Simulation summary

(110)-oriented cesium sodium iron chloride double perovskite surface, 10.9 Å film by r2SCAN meta-GGA → computed band-gap energy 1.0 eV [observed: Cs2NaFeCl6 (Fm-3m): optical gap 2.1 eV (roughly, at room temperature, by optical absorption and photoluminescence, on a single crystal)]
LiZn2GaS4 (I-42m) by DD-r²SCANH → computed largest energy gap near the Fermi level 4.411 eV, computed gap between the highest occupied and lowest unoccupied levels 4.411 eV
AlGa2Zr (No. 119) by MS-B86bl → computed band-gap energy 0.0 eV
Ag3Cu4In3Sn2 (No. 8) by r2SCAN meta-GGA → atomic volume 20 Å^3/atom
HfSe2Te2Zr (No. 164) by r²SCAN+D3(BJ) → a-axis length 3.874 Å, c-axis lattice parameter 26.03 Å
Heusler Co2FeGe, Ga_Fe center, 1 in 8 by GGA-PBEsol → substitutional energy -0.2 eV
Sc3Hf4Zr4 (Immm), (001) surface, 17.4 Å film by HSE06 hybrid DFT → density of states N(E) averaged over approximately E_F ± 0.2 eV 0.910 states/eV per atom
(100)-oriented IrV8 surface (No. 139), 4.4 Å film by GGA-PBEsol → electron work function 3.9 eV